## BaSrHf2O6 in P4/mmm, at 12 GPa
CHGNet 0.3.0 (machine-learned potential) results
volume: 13.6 Å³ per atom

## LaBiAl2O6 in P42/mcm, -2% biaxial strain in the (001) plane
PET-OMat-S (machine-learned potential) results
volume: 10.8 Å³ per atom

## MgGaAlO4 in Imma
DFT-PBEsol results
volume: 10.0 Å³ per atom

## Hf$_{2}$Ti$_{7}$ in Amm2, +3% axial strain in the [100] direction
DFT (LDA) results
volume: 17.3 Å³ per atom

## Hf$_{3}$ZrSe$_{8}$ in P2/m
PBE+D3(BJ) results
volume: 24.3 Å³ per atom

## AgTaO$_{3}$ in R3c
DFT-PBE results
volume: 12.5 Å³ per atom
experiment: volume = 12.10 Å³/atom (diffraction)

## inverse perovskite Ba3PbO in Pm-3m
CHGNet 0.3.0 (machine-learned potential) results
volume: 34.2 Å³ per atom
experiment: volume = 32.54 Å³/atom (diffraction)

## Sr$_{2}$BiNbO$_{6}$ in P4/mmm
SevenNet-l3i5 (machine-learned potential) results
volume: 15.6 Å³ per atom

## PbSnI$_{6}$ in R3, -2.4% axial strain in the [11$\bar{2}$0] direction
rev-vdW-DF2 results
volume: 41.0 Å³ per atom

## AgAlOSe in Pmm2, 1.5 GPa
revPBE+D3(BJ) results
volume: 20.3 Å³ per atom

## Li3Mn4FeO8 in P-1
PBE+U results
volume: 10.0 Å³ per atom

## InTaP₂O in C2/m, No. 12, under an applied pressure of 12 GPa
DFT-PBEsol results
volume: 17.0 Å³ per atom

## Au2ZnSnSe4 in I-42m
DFT-PBEsol results
volume: 25.6 Å³ per atom

## Pb$_{2}$SiGeN$_{4}$ in P3m1, +2% (0001) biaxial strain
PET-OMat-S+D3(BJ) (machine-learned potential) results
volume: 16.2 Å³ per atom

## CeNiSi$_{2}$ in Cmcm, -2% (001) biaxial strain
DFT-PBE results
volume: 16.6 Å³ per atom

## R8 Si in R-3, +0.5% biaxial strain in the (0001) plane
SevenNet-0 (machine-learned potential) results
volume: 18.8 Å³ per atom
experiment: unstrained Si (Fd-3m): volume = 20.02 Å³/atom (diffraction)

## La$_{2}$MnAlO$_{6}$ in R$\bar{3}$
DFT-PBE results
volume: 11.7 Å³ per atom

## Na$_{4}$Mn$_{4}$PAs$_{3}$ in Pmm2, ferromagnetic configuration
DFT-PBEsol results
volume: 17.2 Å³ per atom

## K$_{5}$AgS$_{3}$ in P$\bar{6}$2m, -1.5% (0001) biaxial strain
DFT (LDA) results
volume: 28.8 Å³ per atom

## Pb$_{2}$SnTiO$_{6}$ in P4mm, -4.5% (001) biaxial strain
DFT-PBEsol results
volume: 13.8 Å³ per atom

## Ge$_{3}$Si$_{5}$ in Amm2, -2.4% axial strain in the [010] direction
SevenNet-l3i5 (machine-learned potential) results
volume: 21.3 Å³ per atom

## SrCa2F6 in I4/mmm
DFT (LDA) results
volume: 13.4 Å³ per atom

## Al2B4N3As3 in P3m1
rev-vdW-DF2 results
volume: 11.2 Å³ per atom

## Pb2HfTiO6 in Pmm2, -1.6% biaxial strain in the (001) plane
DFT-PBE results
volume: 14.0 Å³ per atom